Simulation summary

* GaAl₆Sb₄As₃ [R3m]: r2SCAN meta-GGA volume 26.5 Å³ per atom
* SiC [P4̄m2]: optPBE-vdW volume 10.8 Å³ per atom; vs experimental value: SiC (51-layer polytype, R3m): volume = 10.34 Å³/atom (diffraction)
* BeCdSn2Bi4 [I-4]: DFT (PBEsol) volume 33.7 Å³ per atom
* InAl₃P₃Bi [P3m1]: r2SCAN meta-GGA volume 24.4 Å³ per atom
* PtAl₆Ge₂ [P6̄2m]: r2SCAN meta-GGA volume 16.8 Å³ per atom
* Hg₂Zn₃S₅ [R3m], uniaxially strained by +2% along [112̄0]: r2SCAN meta-GGA volume 22.1 Å³ per atom
* WZr₂TiN₄ [Pmm2]: GAM volume 11.0 Å³ per atom
* Na₂Pt₃Se₄ [Fmmm]: r2SCAN meta-GGA volume 23.3 Å³ per atom
* TaV₅Sn₆ [Immm]: PET-MAD-S 1.6 (machine-learned potential) volume 20.4 Å³ per atom
* BiIn2SbTe6 [Cm]: HSE06+D3(BJ) volume 30.4 Å³ per atom
* BaZn₂O₃ [Immm]: MACE-MPA-0 (machine-learned potential) volume 13.9 Å³ per atom
* InSnSb [P63mc], +1.2% uniaxial strain along [0001]: HSE06 hybrid DFT volume 29.9 Å³ per atom
* Sr₂OIBr [Ima2]: rev-vdW-DF2 volume 29.5 Å³ per atom
* CdZn₃Se₂Te₂ [Cm]: PET-MAD-S 1.6+D3(BJ) (machine-learned potential) volume 26.6 Å³ per atom
* ZrTiPbN2 [Cmcm]: BEEF-vdW volume 18.4 Å³ per atom
* SbRhF6 [R-3]: PET-OMat-S (machine-learned potential) volume 16.4 Å³ per atom
* Cu₇Si [Fm3̄m]: r²SCAN+rVV10 volume 11.4 Å³ per atom
* Mg2In3GaO8 [R-3m], -2.4% biaxial strain in the (11-20) plane: MACE-MPA-0 (machine-learned potential) volume 12.2 Å³ per atom
* Sr₂AgO₄ [I4/mmm]: r2SCAN meta-GGA volume 14.5 Å³ per atom
* Zn₂GaAl₂ [P2/m]: r2SCAN meta-GGA volume 16.5 Å³ per atom
* Mg₂SeTe [P3m1], under 4.5 GPa: SCAN volume 27.1 Å³ per atom
* MgAg₂SnSe₄ [I4̄2m], +0.5% (100) biaxial strain: r2SCAN meta-GGA volume 27.5 Å³ per atom
* In₃AlP₃As [Cm]: DFT (PBEsol) volume 24.6 Å³ per atom
* Cd8S6SeTe [R3m], -2% uniaxial strain along [0001]: Stillinger-Weber (force field) volume 25.9 Å³ per atom